First-principles data

In3AlSe6 (R3) (-1.5% equibiaxial strain in (0001)) was studied in r2SCAN, where its energy relative to the unstrained cell equals 4.921 meV/atom and its mean in-plane stress, positive in tension equals -2.195 GPa.
Within r2SCAN+D3(BJ), Ti2SSe3 (Pm) (-3% uniaxial strain parallel to [100]) is found to have a calculated band gap of 0.0 eV.
Sc2AgGa (Fm-3m) was studied in r2SCAN, where its lattice constant a equals 6.771 Å, its density equals 5.724 g/cm³ and its mean distance to the nearest neighbour equals 2.932 Å.
Within HSE06, CuInAl3GaSe8 (R3m) is found to have a calculated smallest direct gap of 1.004 eV.
LaPdGeN (P4/nmm) was studied in r2SCAN, where its resistivity at 300 K equals 44 μΩ cm.
Nb (Im-3m) (+1.5% uniaxial strain along [001]) was studied in vdW-DF2, where its volume equals 19 Å³ per atom. When unstrained Nb (Im-3m) is measured, the volume is 17.98 Å³/atom (diffraction).
Within PBEsol+SOC, MnHfSb2 (P-3m1) is found to have a density of states within about 0.4 eV of the Fermi level of 0.567 states/eV per atom, a largest spin moment on one atom of 3.620 μB and a largest orbital moment on one atom, in size of 0.030 μB.
TaVGa2 (Amm2) (-0.8% biaxial strain in the (001) plane) was studied in MS-PBEl, where its calculated band gap equals 0.0 eV.